Computed values

* zinc blende indium phosphide [F-43m], ruthenium at the indium position (Ru_In), BTE-RTA, T = 300 K, q = +1, n_def = 1e20 cm⁻³, carrier-phonon scattering not included: HSE06 (partly with r2SCAN force constants) + T-matrix and Boltzmann transport (remark: the same calculation in r2SCAN missed its lab check on dopants that give free carriers; the defect's scattering is probably a little low; from a small supercell, whose images affect the defect strongly) phonon frequency (below which 50% of the heat is carried) 1.3 THz, phonon mean free path (below which 50% of the heat is carried) 740 nm
* dissociative ionization of gaseous TiCl2I into TiCl2 + I⁺ + 2 e⁻ by electron impact: B2GP-PLYP-D3(BJ)//ωB97X-D3(BJ) (remark: not checked against measurements; includes a large, rough spin-orbit shift) thermochemical threshold energy at 0 K 13.34 eV
* hydrogen-passivated silicon (001) 2×1 surface with one buried Ge atom just under the reaction site, reaction Si3H8(g) + H* → SiH3* + Si2H6(g) (exchange with a surface group; the molecule's Si atom gives one of its own H atoms to the leaving group, and takes the surface's) at a surface Si atom, surface supercell of 2.36 nm²: ωB97M-V//r2SCAN+rVV10 (remark: not checked against measurements; a higher saddle may lie on the way; a lower path may exist) activation barrier (from the adsorbed state) 1.96 eV, transition-state energy (relative to the separated reactants) 1.35 eV, reverse barrier (from the adsorbed products) 2.03 eV, overall barrier (largest rise from any state to a later one, desorption included) 1.96 eV
* amorphous WO3 with an OH density of 4.1 nm⁻², as a model of native W oxide, MoO2Cl2 adsorbed, 1.46 nm² periodic slab, gas held at 10 Pa: transition-state theory on ωB97M-V//r2SCAN+rVV10 (remark: not checked against measurements; one patch of a glass that a learned potential made) log10 of the equilibrium fractional coverage by the intact molecule, ignoring reactions (250 °C) -5.8
* a-In–Ga–Zn–O with cation ratio In:Ga:Zn = 10:1:1, O atom (bonded to 2 In and 1 Zn; 3.13 Å from the defect) at an O vacancy (charge +2; the missing O was bonded to 3 In; nearest metals In at 2.1 Å, In at 2.3 Å, In at 2.5 Å, In at 2.9 Å and In at 3.4 Å): HSE06 on r2SCAN geometries (remark: such values missed their lab check; a learned potential made the glass) quadrupole coupling C_Q of ¹⁷O 5.81 MHz
* rock salt zirconium nitride, sulfur at the nitrogen position (S_N): RPBE (remark: not checked against measurements) isotropic principal value of the elastic dipole (positive if it expands the crystal) 17.3 eV
* formation of the NH2⁻ fragment ion from gas-phase SiH(NH2)2⁻ by neutral loss of SiH(NH2): ωB97M-V//ωB97X-D3(BJ) (remark: not checked against measurements) dissociation energy at 0 K 2.86 eV
* amorphous SiO2 with a methylated surface, used as a model of SiOCH, having 2.8 Si-CH3 and 1.4 OH per square nanometer, reaction OH* + pyrrole → NC4H4* + H2O, 1.45 nm² periodic slab, gas held at 10 Pa: transition-state theory on rev-vdW-DF2//r2SCAN+rVV10 (remark: this method missed its lab check on sticking probabilities; one patch of a glass that a learned potential made; the slab may have a lower form) Arrhenius activation energy of the reaction from the adsorbed state (250 °C) 1.82 eV, log10 of the rate constant of the reaction from the adsorbed state in s⁻¹ (250 °C) -5.8, log10 of the reverse rate constant in s⁻¹ (250 °C) -0.4, log10 of the reaction probability per collision (250 °C) -17.0
* the gas-phase dissociation HfF4(C2H4) → HfF4 + C2H4: B2GP-PLYP-D3(BJ)//ωB97X-D3(BJ) (remark: not checked against measurements) bond dissociation energy at 0 K 0.38 eV
* baddeleyite (zirconia), fluorine at the oxygen position (F_O), charge 0, spin 1/2, on the O site with 3 Zr at a mean 2.09 Å, about C1 symmetry, nucleus: Zr with 6 O at 2.09 to 2.29 Å and 1 F at 2.22 Å, with the most spin: r2SCAN on HSE06 geometries net spin on the atom (in its Voronoi cell) 0.293 electrons
* organosilicate glass (SiCOH) with CH2 as a quarter of its bridges (modelled as Si32C16O48H32), reaction Si-O + H2O → Si-OH + H-O of one molecule with one Si-O bond, at one 1.63 Å bond picked for a low transition state, with the attacked Si bonded to 3 O and 1 C, and the leaving O to 2 Si at an angle of 138° to the bond: r2SCAN+rVV10 (remark: this method missed its lab check on reaction energies; the glass is a bond-switching model) free energy of reaction (each gas at 1 bar, 25 °C) 0.29 eV, free energy of reaction (each gas at 1 bar, 400 °C) 0.91 eV, free energy of reaction (each gas at 1 bar, 900 °C) 1.70 eV
* the aqueous cleavage of the Si-O bond of SiF2-O in the ring SiF2O(SiH2O)2 (a cluster model of strained SiO2) by water, 3 further explicit waters, in pure water, an alternative to the lowest path found, associative path: ωB97M-V/SMD//B3LYP-D4 (remark: this method missed its lab check) Gibbs energy barrier at 25 °C (largest rise from the reactants or any minimum reached first) 38.0 kJ/mol
* a-SiO2 (low density) containing one interstitial Zn atom, charge state +1, averaged over the lowest-energy site in each cell: DFT (r2SCAN) (remark: the glass is a bond-switching model) Bader charge of Zn 0.81 e, net spin moment 1 μB
* otherwise H-covered 4H-SiC(0001) with bilayer steps, reaction SiCl2(g) + CH3* → CH2(SiHCl2)* (insertion in a surface bond) at a surface C atom at a step's edge, a neighbouring C bears H, 2.62 nm² cell: r2SCAN+rVV10 length of the new Si-C bond in the product 1.88 Å, length of the new Si-H bond in the product 1.47 Å
* gaseous SeEt2⁺, doublet, cation of: diethylselenium: ωB97X-D3(BJ) Se-C distance (center to ligand) 1.927 Å, C-Se-C angle 100 degrees
* bare Ru(0001), reaction Ru(tmm)(CO)3 → C7H5O3Ru* + H* (by C-H scission; Ru(tmm)(CO)3 = tricarbonyl(trimethylenemethane)ruthenium) at a full inhibitor layer of butylphosphonic acid (bound by BuPO3H2 → PC4H10O3* + ½ H2; 5.7 per nm²), 1.57 nm² cell, gas at 10 Pa: transition-state theory on rev-vdW-DF2//r2SCAN+rVV10 (remark: not checked against measurements; a surface atom is drawn up, over an unknown barrier; from a constrained structure, not a true saddle; its electronic state is in doubt; the reference layer relaxed to a lower form; with estimated vibrations) log10 of the rate constant of the reaction from the adsorbed state in s⁻¹ (250 °C) -67.3
* a-In–Ga–Zn–O with cation ratio In:Ga:Zn = 2:2:1, O atom (bonded to 2 In and 1 Ga at 1.82 to 2.29 Å), defect-free, melt-quenched sample 7: LAK on r2SCAN geometries (remark: such values missed their lab check; a learned potential made the glass) quadrupole coupling C_Q of ¹⁷O -3.66 MHz
* B2 ZrRu [Pm-3m]: DFT (PBEsol) lattice constant a 3.232 Å [observed: a = 3.25 Å (diffraction)]
* gaseous Fe(acac)2, name: bis(acetylacetonato)iron: ωB97M-V//ωB97X-D3(BJ) (remark: spin-contaminated) Fe 3d share of the extra electron's orbital in the relaxed anion 94 %, root-mean-square radius of the extra electron's orbital in the relaxed anion 0.9 Å
* In-Ga-O in the amorphous phase (In:Ga at. ratio 1:1), O atom (bonded to 2 In and 1 Ga; 3.56 Å from the defect) at an O vacancy holding one H (charge -1; as H on metal; the missing O was bonded to 1 In and 2 Ga; nearest metals Ga at 1.9 Å, Ga at 2.0 Å, In at 2.2 Å, In at 3.1 Å and Ga at 3.2 Å): HSE06 on r2SCAN geometries (remark: such values missed their lab check; a learned potential made the glass; it may ionize in a larger cell; metals trap two of the electrons, and in HSE06 such forms are almost never as stable as charge +1) quadrupole coupling C_Q of ¹⁷O -2.76 MHz
* a-In2O3, O atom (bonded to 4 In; to 3 In without the defect; 2.86 Å from the defect) at interstitial H (charge -1; as H on metal; nearest metals In at 1.9 Å, In at 2.0 Å, In at 2.8 Å, In at 2.8 Å and In at 3.3 Å): LAK on r2SCAN geometries (remark: such values missed their lab check; a learned potential made the glass; usually not the lowest form at this charge) quadrupole coupling C_Q of ¹⁷O -3.53 MHz
* β-silicon nitride, oxygen–oxygen defect pair (O_i–O_i), charge -1, spin 1/2, about C1 symmetry, nucleus: N with 1 N at 1.36 Å and 2 Si at 1.71 to 2.14 Å, part of the defect and with the most spin: hybrid DFT (HSE06) principal ¹⁴N hyperfine value (smallest in size) 4.24 MHz, principal ¹⁴N hyperfine value (middle in size) 6.52 MHz, principal ¹⁴N hyperfine value (largest in size) 120 MHz, core-polarization part of the isotropic ¹⁴N hyperfine coupling -38.6 MHz
* Ca adatom on CaSi2(11-20) (R-3m, Ca/Si termination), most stable of the surface-atom displacements tried in the original surface cell: DFT (PBEsol) (remark: the same calculation in r2SCAN missed its lab check on pure metals' adatoms; its lowest form is Si vacancy plus Si adatom plus Ca adatom; a lower path may exist; may include the magnetism of the slab's underside; uses lower magnetic states in which it wasn't relaxed; this form of the face wouldn't be stable in equilibrium) migration barrier counted from the lowest metastable state on its path (across [1-10]) 1.19 eV, saddle-point energy relative to the unreconstructed defect (across [1-10]) 1.13 eV
* two-atom system of uncharged B and I in free space, spin-polarized (unrestricted), lowest state found: scalar-relativistic r2SCAN expectation value of S² (1.8 Å apart) 0.00, expectation value of S² (2 Å apart) 0.00
* Al2O3 (amorphous), reaction Al-O + H2S → Al-SH + H-O of one molecule with one Al-O bond, attack at the Al of one AlO5 unit, 1.82 Å bond taken as typical, leaving O shared by 3 Al at 118° and 132° to this bond: r2SCAN+rVV10 (remark: this method missed its lab check on reaction energies; a learned potential made the glass; other bonds change too; the search is unsure in glasses with a metal; the attacked bond doesn't fully break; includes a lasting rearrangement of the glass) reaction energy (from the free gas and the empty glass, negative if favourable) 2.98 eV
* the gas-phase reaction Y(MeCp)3 + H2O → Y(MeCp)2(OH) + MeCpH: transition-state theory on ωB97M(2)//PBE0-D3(BJ) (remark: not checked against measurements; the saddle lies below the separated products; the barrier from the reactants' complex may be much higher) log10 of the rate per molecule in s⁻¹ under 100 Pa of the co-reactant (200 °C) 1.2, log10 of the rate per molecule in s⁻¹ under 100 Pa of the co-reactant (300 °C) 1.5, log10 of the rate per molecule in s⁻¹ under 100 Pa of the co-reactant (400 °C) 1.7
* Ta3N5 [Cmcm], Cr on Ta's site, on the 8f site with 6 N neighbours at a mean 2.09 Å: DD-RSH-CAM (remark: less sure for a partly filled d or f shell; a charge may not be stable; this method missed its lab check) transition level above valence band (0/-1) 0.44 eV, transition level below conduction band (0/-1) 1.86 eV, transition level above valence band (-1/-2) 0.60 eV, transition level below conduction band (-1/-2) 1.70 eV
* pseudomorphic Ir on Zn(0001): DFT (PBEsol) (remark: the same calculation in r2SCAN+rVV10 missed its lab check on wetting) energy per atom to add monolayer 1 from the unstrained bulk metal (negative if it wets) 0.67 eV, energy per atom to add monolayer 2 from the unstrained bulk metal 0.38 eV, energy per atom to add monolayer 3 from the unstrained bulk metal 0.13 eV, change in surface energy from the first monolayer, against the bulk metal 1.84 J/m², binding energy per atom of the first monolayer against free atoms (positive if bound) 7.71 eV, energy per atom to bury the first monolayer under the substrate's top layer -0.61 eV
* a-InGaZnO4, O atom (bonded to 2 In, 1 Ga and 1 Zn; 2.99 Å from the defect) at an O vacancy holding one H (charge -1; as H on metal; the missing O was bonded to 1 In, 1 Ga and 1 Zn; nearest metals Ga at 1.4 Å, In at 1.7 Å, Zn at 2.2 Å, Zn at 3.3 Å and In at 3.5 Å): HSE06 on r2SCAN geometries (remark: such values missed their lab check; a learned potential made the glass; metals trap two of the electrons, and in HSE06 such forms are almost never as stable as charge +1) quadrupole coupling C_Q of ¹⁷O -1.48 MHz
* SiCl2/Si(100)-(2×1)-Cl (one Cl bonded to each dimer atom), undissociated, 0.85 molecules/nm²: rev-vdW-DF2//r2SCAN+rVV10 (remark: not checked against measurements; at best metastable, as a reacted form is lower in r2SCAN+rVV10) adsorption energy (negative if bound) -0.25 eV
* monoclinic HZO [Pc], manganese at the hafnium position (Mn_Hf), spin state with total moment 2 μB for defect charge +1 and 3 μB for defect charge 0: DD-r2SCAN (remark: the spin is unsure; may be a broken-symmetry spin state; the host also self-traps holes; such barriers missed their lab check, and real ones can be far lower) Marcus capture barrier (hole capture at charge 0) 0.00 eV
* a-In–Ga–Zn–O with cation ratio In:Ga:Zn = 1:3:6, Zn atom (bonded to 4 O; 2.59 Å from the defect) at interstitial H (charge -1; as a hydroxyl; nearest metals Ga at 2.4 Å, Zn at 2.5 Å, Zn at 2.6 Å, Zn at 2.7 Å and Ga at 2.9 Å): LAK on r2SCAN geometries (remark: such values missed their lab check; a learned potential made the glass; metals trap two of the electrons, and in HSE06 such forms are almost never as stable as charge +1; includes a lasting rearrangement of the glass) quadrupole coupling C_Q of ⁶⁷Zn 17.9 MHz